* Pd2Si (P4/nmm): DFT-PBEsol mean atomic volume 14.3 Å³ per atom [experimental value: Pd2Si (P-62m): volume = 13.94 Å³/atom (diffraction)]